First-principles data

The (100) surface plane of CuRb2Br5 in I4mm was studied in r2SCAN+rVV10, where its surface energy per unit area equals 0.24 J/m^2.
Within AMSET (on r2SCAN's bands), Rb2GeS3 in C2/m is found to have a photodiode electron mobility μ_n of 3.7 cm² V⁻¹ s⁻¹ and a hole mobility in the photodiode of 0.9 cm² V⁻¹ s⁻¹.
The (111) surface of Th4Ni2C5 in Pmmm (no spin) was studied in DFT (r2SCAN), where its surface energy per unit area equals 1.07 J/m^2.
NbBa2O4 in I4/mmm was studied in DFT (r2SCAN), where its formation energy per atom equals -3.02 eV per atom.
Ag3K3P2 in R-3m was studied in r2SCAN+rVV10, where its net magnetization equals 0.00 Bohr magnetons per atom.
Within TASK, Li2Rb2SiO4 in P-1 is found to have a computed min. direct gap minus E_g (TASK mGGA) of 0.12 eV.
pyrochlore Ta2Cd2O7 was studied in DFT (r2SCAN), where its bulk modulus B_0 equals 174 GPa.
WTa in Imma was studied in DFT (r2SCAN), where its bulk modulus B_0 equals 254 GPa.
Within Boltzmann equation in the hybrid HSE06, Ti2CaO5 in Pmmn (temperature: 300) is found to have a direction-averaged lattice thermal conductivity κ_lat at 300 K from the HSE06 phonon BTE of 5.01 W m⁻¹ K⁻¹, a phonon thermal conductivity κ_ph in the direction where it is lowest, from the Boltzmann equation with HSE06 at 300 K of 3.46 W m⁻¹ K⁻¹, a highest-to-lowest directional ratio of lattice thermal conductivity κ_l at 300 K obtained by solving the BTE with HSE06 of 2.09, an average phonon linewidth-to-frequency ratio at 300 K from the Boltzmann transport equation with HSE06 of 2.13 % and a HSE06 BTE fraction of phonon thermal conductivity arising from intermode tunneling at 300 K of 8.69 %.
The (21-34) surface plane of YGd3O6 in R-3 was studied in DFT (r2SCAN), where its ionization potential (IP) equals 4.53 eV.
In experiments on CdGeAs2 (I-42d), the band gap is 0.57 eV, the band gap is 0.53 eV (chalcopyrite, 298 K) and the density is 5.6 g/cm³ (chalcopyrite, pycnometric). chalcopyrite CdGeAs2 in I-42d was studied in HSE06+D3, where its computed lowest direct bandgap equals 0.70 eV, its computed band gap with SOC equals 0.64 eV, its crystallographic density D_x equals 5.73 g/cm³ and its E_hull (compound itself excluded from the hull) equals -11 meV atom⁻¹.
Bi2SbTe3 in P-3m1 was studied in HSE06+D3, where its formation energy per atom equals -0.21 eV per atom.
Within Meep, on r2SCAN, Sc4BS3 in Cmmm is found to have an extinction ratio of the wire grid at 365 nm of 12.3 dB and a transmission of the wire grid at 365 nm of 71 %.
Within strained cells' levels (r2SCAN, without spin-orbit coupling), ZrLaO2N in Pnma is found to have an electron deformation potential of 2.2 eV.
ZrBaTeO6 in P-31c was studied in hybrid DFT (HSE06), where its computed lowest direct bandgap equals 4.71 eV, its crystallographic density D_x equals 5.17 g/cm³ and its E_hull (compound itself excluded from the hull) equals 1 meV atom⁻¹.
Within Boltzmann equation in the hybrid HSE06, NbCoO4 in C2/m (temperature: 300) is found to have a direction-averaged lattice thermal conductivity κ_lat at 300 K from the HSE06 phonon BTE of 28.12 W m⁻¹ K⁻¹, a phonon thermal conductivity κ_ph in the direction where it is lowest, from the Boltzmann equation with HSE06 at 300 K of 23.67 W m⁻¹ K⁻¹, a highest-to-lowest directional ratio of lattice thermal conductivity κ_l at 300 K obtained by solving the BTE with HSE06 of 1.47, an average phonon linewidth-to-frequency ratio at 300 K from the Boltzmann transport equation with HSE06 of 0.77 % and a HSE06 BTE fraction of phonon thermal conductivity arising from intermode tunneling at 300 K of 1.04 %.
BaSr3O4 in Pm-3m was studied in r2SCAN+rVV10, where its electron DOS mass equals 1.19 m0, its hole density-of-states effective mass equals 5.70 m0, its smallest splitting between the lowest and next conduction bands near the conduction band minimum equals 0.00 eV, its electron effective mass in the lightest direction equals 0.52 m0, its maximum directional electron effective mass equals 0.52 m0 and its energy separation between the CBM and the opposite-spin conduction band edge equals 0.00 eV.
Within r2SCAN+rVV10, the (001) surface plane of LaSbTe in P4/nmm is found to have a surface energy per unit area of 0.48 J/m^2.
ordered ZnTe0.25Se0.5S0.25 in I-42m was studied in PBEsol, with HSE06's band energies, where its percentage of n-type resistivity due to acoustic-phonon scattering, rounded to the nearest 5% equals 0.00 %, its electron momentum relaxation time equals 63 fs, its best-axis electron mobility from a full-matrix-element calculation equals 740 cm² V⁻¹ s⁻¹, its magnitude of the thermoelectric power α for electron doping of 10¹⁸ cm⁻³ within that model equals 210 uV/K, its HSE06 electron DOS effective mass equals 0.14 m0 and its μ_n in the basal plane of a hexagonal, trigonal or tetragonal structure equals 740 cm² V⁻¹ s⁻¹.
Within r2SCAN, from the optical spectrum, CoYLa2 in Pnma is found to have an ω_p,intra of 1.59 eV.
Ga3Co2Y in Cmcm (wavelength: 633, thickness: 10) was studied in r2SCAN, from the optical spectrum, where its ω_p,intra equals 2.74 eV.
In experiments on ZrCuCsS3 (Cmcm), the band gap is 1.42 eV (diffuse reflectance). Within r2SCAN+rVV10, ZrCuCsS3 in Cmcm is found to have a computed band-gap energy of 0.84 eV.
GaP3O9 in Cc was studied in DFT (r2SCAN), where its crystallographic density D_x equals 3.26 g/cm³, its E_hull (compound itself excluded from the hull) equals 8 meV atom⁻¹ and its cohesive energy per atom equals 5.25 eV per atom.
Ni7Fe in Fm-3m was studied in DFT (r2SCAN), where its net magnetization equals 1.00 Bohr magnetons per atom.
MgHg12 in Im-3 was studied in DFT (r2SCAN), where its formation energy per atom equals -0.02 eV per atom.
As measured, Cu3YSe3 (trigonal, P-3) has a band gap of 0.88 eV (thermal gap from conductivity). Cu3YSe3 in R-3 was studied in hybrid DFT (HSE06), where its computed band-gap energy equals 2.05 eV.
The (100) surface plane of RhAsS in P213 was studied in r2SCAN+rVV10, where its ionization potential (IP) equals 5.22 eV.
Within DFT (r2SCAN), La2B4O9 in P-1 is found to have a lattice thermal conductivity along the most conductive direction at 300 K (BTE, r2SCAN) of 6.72 W m⁻¹ K⁻¹.
SnS2 in Fd-3m was studied in strained cells' levels (r2SCAN, without spin-orbit coupling), where its electron deformation potential equals 1.9 eV.
Pd5Ni4 in Immm was studied in r2SCAN+rVV10, where its atomic volume equals 13.1 Å³ per atom.
MgSn2O5 in Cmcm was studied in a fit to the RPA's screening (on r2SCAN's bands), where its screening wave vector equals 1.36 Å⁻¹.
Within DFT (r2SCAN), TaCuO3 in R-3c is found to have a net magnetization of 0.00 Bohr magnetons per atom.